rhombohedral lead tin sulfide (PbSnS2) (No. 166) by DFT (PBEsol) → volume 24.7 Å³/atom
NaBiSe2 (Fd-3m) by DFT (PBE) → volume 27.5 Å³/atom
Ba2SnO4 (Pbam) by MACE-MPA-0 (machine-learned potential) → volume 17.7 Å³/atom; vs experiment: Ba2SnO4 (I4/mmm): volume = 16.17 Å³/atom (diffraction)
tetragonal Li2ICl (No. 123) by PET-OMAD-S (machine-learned potential) → volume 21.5 Å³/atom
Sr5Sb3O12 (P-1) by DFT (PBEsol) → volume 14.6 Å³/atom
1T-tin(IV) sulfide by r²SCAN+rVV10 → volume 23.0 Å³/atom
orthorhombic RbCsB2C14 (No. 44) by DFT (PBEsol) → volume 14.2 Å³/atom
trigonal barium hafnium titanium oxide (Ba3HfTi2O9) (No. 164) by SevenNet-l3i5 (machine-learned potential) → volume 13.7 Å³/atom